Calculated properties

* Nb1 Re1 S6 W1, two-dimensional crystal: DFT-PBE ionization energy 5.74 eV
* Ni1 Si4 Ti1 in P4/mmm: DFT (r2SCAN) (remark: doubtful: it includes the strain energy of another functional's geometry) formation energy -0.36 eV/atom
* PbCdSSe in P3m1, on the lattice of PbZnSSe: DFT (LDA) computed smallest direct gap 0.534 eV
* high quartz (SiO2), -1.5% biaxial strain in the (0001) plane: DFT-PBEsol mean electron effective mass 0.52 m_e; vs experimental value: SiO2 (amorphous): electron mass = 0.5 m_e (film, tunnelling effective mass, thermally grown thin oxide, Fowler-Nordheim tunnelling)
* Ca2CdGe in Fmmm: revPBE computed band gap 0.00 eV
* Al3 N2 P1 in P3m1, on the lattice of Ga3N2P: optB86b-vdW computed band gap 0.00 eV
* Al2 Cu1 in P4/mmm, at 9 GPa: EAM (force field) volume 14.6 Å³/atom; vs experimental value: Al2 Cu1 (I4/mcm) at ambient pressure: volume = 14.96 Å³/atom (diffraction)
* P1 Ta1 in P-6m2: DFT (r2SCAN) density of states within about 0.2 eV of the Fermi level 0.142 states/eV per atom
* Br1 N1 Zn2, two-dimensional crystal, +2% biaxial strain in its plane: DFT-PBE (remark: doubtful) electron affinity 3.83 eV
* As2 O6 Sr1 in P-31m: GW (G₀W₀@PBE) computed band gap 6.15 eV
* hcp Zn in P63/mmc: DFT-PBEsol volume 14.4 Å³/atom; vs experimental value: volume = 15.21 Å³/atom (diffraction)
* HfTaC2 in P4/mmm: revPBE lowest optical phonon at the zone centre (negative if imaginary) 153.7 cm⁻¹
* Nd2HgSnO6 in P4/mmm: DFT-PBEsol volume 14.3 Å³/atom
* Hf1 O6 Sn1 Zr1 in P3m1, at 10 GPa: r2SCAN+rVV10 hole mass (harmonic mean over directions) 0.956 m_e
* Ni3 Pd1 Si4 in Pm: GFN1-xTB (tight binding) (remark: doubtful: it relaxed to a cell whose proportions differ from the given one's by over 8%) volume 14.4 Å³/atom
* O6 Sr2 W1 Zn1 in P2_1/c, +0.75% uniaxial strain along [010]: optB88-vdW computed smallest direct gap 3.300 eV
* Al6 Mo2 Nb1 in C222: DFT (r2SCAN) density 5.258 g/cm³, mean distance to the nearest neighbour 2.646 Å, lattice constant a 4.879 Å, lattice constant b 8.442 Å, lattice constant c 6.850 Å, mean distance from the Mo site to its 10 nearest neighbours 2.749 Å
* F7 Fe1 In1 Sr1 in C2/c: DFT (r2SCAN) net magnetic moment 0.40 μB/atom
* Al1 In1 N4 Sc2 in Pmmm: DFT-PBEsol volume 10.9 Å³/atom
* S5 Se3 W4 in Pm, Pm order with 25% unlike pairs: GW (G₀W₀@PBE) computed band gap 1.13 eV
* Li5 O1 P1 in F-43m: DFT (r2SCAN) mean electron effective mass 0.23 m_e
* Br2 Cl1 Tl3 in P-6m2: MACE-MPA-0 (machine-learned potential) formation energy -1.03 eV/atom
* Ag1 As1 Ca1 in P6_3/mmc, on the lattice of SrAgAs: LAK computed band gap 0.00 eV
* WS2 in P63/mmc, -2.4% biaxial strain in the (0001) plane: PET-MAD-S 1.6+D3(BJ) (machine-learned potential) volume 17.3 Å³/atom; vs experimental value: unstrained WS2 (P63/mmc): volume = 17.68 Å³/atom (diffraction)
* pretulite (ScPO4), +1% biaxial strain in the (001) plane: DFT-PBE (remark: without LO-TO splitting) highest zone-center phonon frequency 1023 cm-1
* CoNiGeSi in P21/m: DFT (r2SCAN) (remark: doubtful: it includes the strain energy of another functional's geometry) formation energy -0.33 eV/atom
* Bi1 In2 Ni2 in P3m1: PET-OMat-S (machine-learned potential) lowest optical phonon at the zone centre (negative if imaginary) 33.53 cm⁻¹
* O6 Pb1 Sn2 Sr1 in P4/mmm: WC (remark: doubtful: it includes the strain energy of another functional's geometry) formation energy -1.83 eV/atom
* NbW2Mo in Pm, at 6 GPa: MACE-MPA-0 (machine-learned potential) volume 16.1 Å³/atom
* In5 P1 Sb4 in R3m, -0.75% uniaxial strain along [0001]: DFT-PBE lattice constant a 4.608 Å, lattice constant c 55.94 Å, density 5.290 g/cm³, mean distance to the nearest neighbour 2.778 Å, shortest distance from P to its first shell of neighbours 2.581 Å, longest distance from P to its first shell of neighbours 2.743 Å
* Se4 Ti1 Zr1 in I-4m2: DFT (LDA) density of states within about 0.2 eV of the Fermi level 0.280 states/eV per atom
* Ge1 Sb2 Te4, two-dimensional crystal: DFT (LDA) (remark: doubtful) electron affinity 4.36 eV